| compound | space group | system | method | remark | result | measured |
|---|---|---|---|---|---|---|
| CuInSi | I4mm, No. 107 | - | rev-vdW-DF2 | doubtful | average vF 10.21 10⁵ m/s | - |
| Li2SrSnS4 | I-42m | - | PET-OMat-S (machine-learned potential) | - | cell volume per atom 22.8 Å^3/atom | volume = 21.94 Å³/atom (296 K, diffraction) |
| CoPd2NiGe4 | Pm, No. 6 | -1% (001) biaxial strain | GGA-PBEsol | - | cell volume per atom 14.2 Å^3/atom | - |
| VPO3 | R3m, No. 160 | - | CHGNet 0.3.0 (machine-learned potential) | not the ground state; doubtful: it relaxed to a cell whose proportions differ from the given one's by over 8% | c11 87.47 GPa; c12 66.95 GPa; c13 33.83 GPa; c33 65.65 GPa; c44 -2.40 GPa; highest Γ-point phonon frequency of the simulation cell 725.9 cm-1 | - |
| marcasite-type RuTe2 | Pnnm, No. 58 | - | GGA-PBE | - | cell volume per atom 24.1 Å^3/atom | volume = 22.66 Å³/atom (diffraction) |
| NbWSe2Te2 | P3m1, No. 156 | +3% (0001) biaxial strain | optB88-vdW | - | cell volume per atom 26.2 Å^3/atom | - |
| Ta3CN2 | Amm2, No. 38 | uniaxial strain ∥ [100]: +1.6% | GGA-PBEsol | - | lattice parameter along the a axis 2.959 angstrom; unit cell dimension b 9.127 angstrom; unit-cell parameter c 5.152 angstrom; density ρ 13.91 g/cm³; mean NN distance 2.089 angstrom; minimum first-shell coordination distance d_min of Ta 2.033 angstrom | - |
| PbSi3CGe3 | R3m, No. 160 | constrained to the SnSi3CGe3 lattice | r²SCAN | - | mean NN distance 2.180 angstrom; mean Pb-site bond distance (CN = 4) 2.526 angstrom | - |